According to GFN1-xTB (tight binding), GeTi₃O₈ (#149) (-3% uniaxial strain along [0001]) has a softest optical mode frequency at q = 0 (negative if unstable) of -65.46 cm^-1.
At the PET-OMat-S (machine-learned potential) level, Mo₃TiC₄ (#156) shows a softest optical mode frequency at q = 0 (negative if unstable) of 103.4 cm^-1.
At the DFT (PBE) level, NaNCO (#160) (+2.4% uniaxial strain along [0001]) shows a softest optical mode frequency at q = 0 (negative if unstable) of 106.9 cm^-1, a direction-averaged optical dielectric constant of 2.135, a direction-averaged n(0) of 1.461 and a birefringence (n_e − n_o) of 0.253. As measured, unstrained NaNCO (R3m) has a refractive index of 1.629 (powder, at 589 nm, along c, grain immersion).
According to DFT (PBEsol), GaIn₂Sb₂As (#44) has a softest optical mode frequency at q = 0 (negative if unstable) of 36.05 cm^-1.
At the SevenNet-0 (machine-learned potential) level, Sn₂SbTaO₆ (#87) shows a softest optical mode frequency at q = 0 (negative if unstable) of -199.7 cm^-1.
At the SevenNet-0 (machine-learned potential) level, pyrochlore yttrium hafnate (at 16 GPa) shows a softest optical mode frequency at q = 0 (negative if unstable) of 70.88 cm^-1.
At the SevenNet-0 (machine-learned potential) level, ZrSi₅C₆ (#156) shows a softest optical mode frequency at q = 0 (negative if unstable) of 60.03 cm^-1.
At the SevenNet-0 (machine-learned potential) level, ordered Li₀.₅Na₀.₅O (#123) shows a softest optical mode frequency at q = 0 (negative if unstable) of -151.4 cm^-1.
At the SevenNet-0+D3(BJ) (machine-learned potential) level, CdSc2O4 (Fd-3m) shows a softest optical mode frequency at q = 0 (negative if unstable) of 117.1 cm^-1.
At the DFT (r2SCAN) level, omega-Nb (P6/mmm) shows a softest optical mode frequency at q = 0 (negative if unstable) of -162.5 cm^-1.
According to PET-OMat-S (machine-learned potential), NbMo₂TiO₈ (#12) (remark: not the ground state) has a softest optical mode frequency at q = 0 (negative if unstable) of -673.3 cm^-1.
According to PET-OMat-S (machine-learned potential), AlTi₄CN₄ (#160) has a softest optical mode frequency at q = 0 (negative if unstable) of 108.4 cm^-1.